Computed values

[WC] WSeTe, sheet, -2% biaxial strain in its plane: hole effective mass mh* harmonically averaged over directions = 0.614 m0
[PBEsol] rutile SnO2 (P42/mnm): CBM effective mass = 0.18 m0 [experimental value: electron mass = 0.3 m_e (density-of-states)]
[PET-OMat-S (machine-learned potential)] CuO (P42/mmc): mean atomic volume = 11.1 Å³/atom [experimental value: CuO (C2/c): volume = 10.13 Å³/atom (diffraction)]
[PET-OMAD-S (machine-learned potential)] palmierite-type Nb2Ba3O8, +5.4% shear strain between [0001] and [1-100]: ΔE vs. the undeformed cell = 3.058 meV/atom, shear stress = 1.099 GPa
[r2SCAN] Ge2C3 (R-3m, No. 166): near-Fermi-level density of states (DOS, window half-width ≈ 0.2 eV) = 0.176 states/eV per atom
[PBEsol] Au (Im-3m): near-Fermi-level density of states (DOS, window half-width ≈ 0.2 eV) = 0.281 states/eV per atom, average Fermi velocity = 14.06 10⁵ m/s
[LDA] CdI2-type HfSe2, at 4 GPa: mean atomic volume = 21.6 Å³/atom
[PBE+D3] Al5NP4 (Imm2, No. 44), +0.8% uniaxial strain along [010]: hole effective mass mh* harmonically averaged over directions = 0.430 m0, ΔE vs. the undeformed cell = 0.531 meV/atom, uniaxial stress (tension positive) = 1.155 GPa
[PBE] CrB-type YSi, +2.4% biaxial strain in the (100) plane: mean atomic volume = 22.4 Å³/atom
[PBEsol] CuBa2Te3 (P-6, No. 174), at 4 GPa: mean atomic volume = 40.5 Å³/atom
[r2SCAN+rVV10] HfSiO4 (Cmmm), -3% biaxial strain in the (001) plane: calculated energy band gap = 2.64 eV [experimental value: unstrained HfSiO4 (amorphous): band gap = 6.0 eV]
[PET-OMat-S (machine-learned potential)] Ag3SbTe4 (Pm-3m, No. 221): mean atomic volume = 26.8 Å³/atom
[SevenNet-l3i5+D3(BJ) (machine-learned potential)] Ba3B2As4 (P2_12_12_1, No. 19), +2% biaxial strain in the (010) plane: mean atomic volume = 31.3 Å³/atom
[SCAN] Pt6Ge2Si (P-6, No. 174): formation energy from the elements = -0.52 eV/atom
[r2SCAN] CuAg (P3m1, No. 156), -1.5% biaxial strain in the (11-20) plane: εzz (z normal to the (11-20) plane) = 1.717 %
[HSE06@PBE] B5NP4 (Cm): calculated energy band gap = 1.58 eV